In₂GaSb₃S₉, isolated sheet
functional: DFT-PBE
computed band gap E_g: 1.03 eV

SnSi₄C₃Ge₂ (space group R3m, No. 160)
functional: DFT-PBE
average volume per atom: 15.8 Å³ per atom

Cu₃In (space group P3̄m1, No. 164), on the lattice of Ag3In
functional: DFT-PBEsol
electronic DOS in a window of about ±0.2 eV centered on the Fermi energy: 0.351 states/eV per atom

PbB₂SiO₆ (space group R3̄, No. 148)
functional: DFT-PBE
E_f: -2.24 eV/atom

AuCuSn₂ (space group Imm2, No. 44), +1.5% biaxial strain in the (100) plane
functional: DFT-PBE
average volume per atom: 21.9 Å³ per atom

Ni₁₁Ge₂Te₄ (space group P4mm, No. 99)
functional: rVV10
a-axis lattice constant: 3.759 Å
cell length c: 19.20 Å
mass density: 7.963 g/cm³
mean nearest-neighbour distance: 2.530 Å
shortest Te–neighbor distance in the first coordination shell: 2.526 Å
maximum first-shell Te–neighbour separation r_max: 2.661 Å

CsRbPtCl₆ (space group F4̄3m, No. 216)
functional: DFT-PBEsol
a-axis lattice constant: 10.05 Å
mass density: 4.098 g/cm³
mean nearest-neighbour distance: 2.596 Å
shortest Cs–neighbor distance in the first coordination shell: 3.558 Å
maximum first-shell Cs–neighbour separation r_max: 3.558 Å

B1 MgO, at 4.5 GPa
functional: GW (G0W0 from PBE)
computed band gap E_g: 7.65 eV
experiment: MgO (Fm-3m) at ambient pressure: band gap = 8.0 eV (probably optical gap)

La₂ScAlO₆ (space group P4/mmm, No. 123)
functional: HSE03
computed minimum vertical band gap: 4.039 eV

Sr2ZrRuO6 (space group I4/m)
functional: DFT-PBEsol
electronic DOS in a window of about ±0.2 eV centered on the Fermi energy: 0.261 states/eV per atom
spin polarization near E_F: -92.05 %
largest local magnetic moment (spin contribution): 1.388 μB

GePbCSn (space group P3m1, No. 156)
functional: DFT-PBEsol
mass density: 7.840 g/cm³
mean nearest-neighbour distance: 2.470 Å
a-axis lattice constant: 3.506 Å
cell length c: 16.34 Å
first-shell ⟨d⟩ at the Pb site: 2.891 Å

Nb₃VC₂ (space group P3m1, No. 156), +1.5% shear strain between [1-100] and [11-20]
functional: DFT (LDA)
E_strained − E_unstrained: 1.286 meV/atom
shear stress component: 2.137 GPa

orthorhombic Ag₃Sn, +1.6% uniaxial strain along [001], other dimensions held
functional: DFT (LDA)
electronic DOS in a window of about ±0.2 eV centered on the Fermi energy: 0.279 states/eV per atom
E_strained − E_unstrained: 2.100 meV/atom
applied uniaxial stress (σ > 0 for tension): 2.214 GPa

PbSnO₃ (space group P4mm, No. 99)
functional: GW (G0W0 from PBEsol)
computed minimum vertical band gap: 3.485 eV
experiment: PbSnO3 (Fd-3m): band gap = 2.8 eV (powder, UV-vis diffuse reflectance)

zinc-blende GaSb (space group F4̄3m, No. 216), -1.6% uniaxial strain along [001]
functional: PET-OMat-S (machine-learned potential)
remark: without LO-TO splitting
highest phonon wavenumber at q = 0 (without LO–TO splitting): 214 cm-1
experiment: unstrained GaSb (zinc blende, F-43m): highest zone-centre phonon = 225.6 cm⁻¹ (Raman scattering)

CaGa₂ (space group P6₃/mmc, No. 194), +2% biaxial strain in the (0001) plane, other dimensions held
functional: DFT-PBEsol
electronic DOS in a window of about ±0.2 eV centered on the Fermi energy: 0.142 states/eV per atom
E_strained − E_unstrained: 7.557 meV/atom
half-trace of the in-plane stress tensor (compression negative): 2.818 GPa

SrAgSH (space group P4/nmm)
functional: BLYP
computed band gap E_g: 1.47 eV

Ta₃NbN₄O₄ (space group Cm, No. 8)
functional: DFT-PBE
average volume per atom: 13.7 Å³ per atom

TiPtSi (space group Pnma, No. 62), -4.5% biaxial strain in the (001) plane, other dimensions held
functional: DFT-PBEsol
E_strained − E_unstrained: 95.02 meV/atom
half-trace of the in-plane stress tensor (compression negative): -26.11 GPa

TiW4Ru5 (space group P4/mmm), +1.6% biaxial strain in the (001) plane
functional: DFT-r2SCAN
average volume per atom: 15.0 Å³ per atom

GaAl₇As₈ (space group P4̄m2, No. 115), +3% biaxial strain in the (001) plane, other dimensions held
functional: DFT-PBE
E_strained − E_unstrained: 18.83 meV/atom
half-trace of the in-plane stress tensor (compression negative): 4.011 GPa

In₂PSb (space group R3m, No. 160), at 8 GPa
functional: r²SCAN+D3(BJ)
electronic DOS in a window of about ±0.2 eV centered on the Fermi energy: 0.017 states/eV per atom

PdNiSi (space group P3m1, No. 156), +0.5% uniaxial strain along [1-100]
functional: DFT-PBEsol
average volume per atom: 12.6 Å³ per atom

La₂Y₂N₃F₃ (space group Pm, No. 6)
functional: DFT-r2SCAN
a-axis lattice constant: 6.115 Å
lattice constant b: 3.756 Å
cell length c: 7.045 Å
mass density: 5.696 g/cm³
mean nearest-neighbour distance: 2.348 Å
lattice angle β of the conventional cell: 91.78 deg

MgZn3O4 (space group I-42m), -3% biaxial strain in the (100) plane
functional: PET-OMat-S+D3(BJ) (machine-learned potential)
average volume per atom: 11.8 Å³ per atom

CsScCl₄ (space group P4₂/nmc, No. 137), +2% biaxial strain in the (001) plane, other dimensions held
functional: rev-vdW-DF2
remark: doubtful
average electron effective mass: 4.42 m0

TiV₂NbO₈ (space group Cmm2, No. 35), +1.5% shear strain between [001] and [100]
functional: DFT-PBEsol
electronic DOS in a window of about ±0.4 eV centered on the Fermi energy: 0.387 states/eV per atom
spin polarization near E_F: 88.44 %
largest local magnetic moment (spin contribution): 1.415 μB

B2 AgCd
functional: PBE+D3
electronic DOS in a window of about ±0.2 eV centered on the Fermi energy: 0.252 states/eV per atom
Fermi-surface average of v_F: 15.63 10⁵ m/s

Cd₂HgF₆ (space group P3̄m1, No. 164), +1.5% biaxial strain in the (0001) plane
functional: DFT-r2SCAN
E_strained − E_unstrained: 1.595 meV/atom
half-trace of the in-plane stress tensor (compression negative): 1.482 GPa

V2FeO6, sheet
functional: vdW-DF-cx
electronic DOS in a window of about ±0.2 eV centered on the Fermi energy: 0.706 states/eV per atom
spin polarization near E_F: -53.40 %
largest local magnetic moment (spin contribution): 3.126 μB

4H-SiC, +2% biaxial strain in the (11-20) plane, other dimensions held
functional: DFT-PBEsol
mean nearest-neighbour distance: 1.904 Å
shortest Si–neighbor distance in the first coordination shell: 1.903 Å
maximum first-shell Si–neighbour separation r_max: 1.930 Å

Hg₂Cd₂SeTe₃ (space group Pmmm, No. 47)
functional: DFT-PBEsol
E_f: -0.17 eV/atom